cubic SrCoO3, -2.4% biaxial strain in the (001) plane
functional: GGA-PBE
V/N: 11.1 A^3/atom
experimental value: unstrained SrCoO3 (Pm-3m): volume = 11.23 Å³/atom (diffraction)

wurtzite ZnO (P63mc)
functional: rev-vdW-DF2
V/N: 12.1 A^3/atom
experimental value: volume = 11.90 Å³/atom (293 K, diffraction)

2H-SiC (P63mc), -0.75% biaxial strain in the (0001) plane
functional: GFN1-xTB (tight binding)
V/N: 11.2 A^3/atom
experimental value: unstrained SiC (P63mc): volume = 10.34 Å³/atom (diffraction)

V4Zn5 (I4/mmm), -1.6% biaxial strain in the (001) plane
functional: LDA
V/N: 12.7 A^3/atom
experimental value: unstrained V4Zn5 (I4/mmm): volume = 14.22 Å³/atom (diffraction)